hybrid DFT (HSE06) gives K2NiF4-type Ca₂SiO₄ a computed band gap of 6.14 eV. r2SCAN+rVV10 predicts that Ca₄MgCdSb₄ (space group Cm) has an enthalpy of formation of -1.01 eV/atom. r2SCAN+rVV10 predicts that HfTe (space group R3̄m) has a total magnetic moment per atom of 0.00 Bohr magnetons per atom. DFT (r2SCAN) gives KVMoO₆ (space group Pnma) a ρ of 3.65 g cm⁻³, an energy above the lowest-energy combination of other phases of 12 meV atom⁻¹ and an E_coh per atom of 5.47 eV/atom. hybrid DFT (HSE06) predicts that NaSrTaO₄ (space group P4/nmm) has a computed band gap of 3.61 eV. r2SCAN+rVV10 gives CoMn3Se4 (space group I-42m) a computed lowest direct bandgap of 1.42 eV. r2SCAN+U gives LiZn₂V₃O₈ (space group C2/m) an enthalpy of formation of -2.29 eV/atom. DD-r2SCANH with spin-orbit coupling gives BiTeCl (space group P6₃mc) a lowest direct band-to-band transition energy minus band gap in DD-r2SCANH of 0.05 eV. DFT (PBE) gives Sc₆RhTe₂ (space group P6̄2m) a ρ of 5.22 g cm⁻³, an energy above the lowest-energy combination of other phases of -15 meV atom⁻¹, an E_coh per atom of 4.71 eV/atom and a density of states at the Fermi level of 1.27 per eV per atom. hybrid DFT (HSE06) gives ordered Ga₀.₅Al₀.₅Te (space group Pna2₁) a computed lowest direct bandgap of 1.76 eV. hybrid DFT (HSE06) gives LaWN₃ (space group Pna2₁) an enthalpy of formation of -1.02 eV/atom. DFT (r2SCAN) gives KCuMnSe₂ (space group Cccm) a total magnetic moment per atom of 0.00 Bohr magnetons per atom. DFT (r2SCAN) predicts that Ni₂Al (space group I4/mmm) has a volume of 11.2 Å³/atom. DFT (r2SCAN) predicts that GdPd₂Pt₂ (space group Cmmm) has a largest atomic magnetic moment of 7.00 μ_B, a saturation magnetization of 0.96 T, an abs(P(E_F)) of 4 % and an energy by which FM order is favored over the best competing order of 0.0 meV per magnetic atom. r2SCAN+U predicts that SrCaMnO₄ (space group I4mm) has a volume of 12.2 Å³/atom. r2SCAN+rVV10 predicts that Hg(CN)₂ (space group I4̄2d) has a volume of 19.6 Å³/atom. In the lab, Hg(CN)2 (I-42d) shows a volume of 20.90 Å³/atom (diffraction).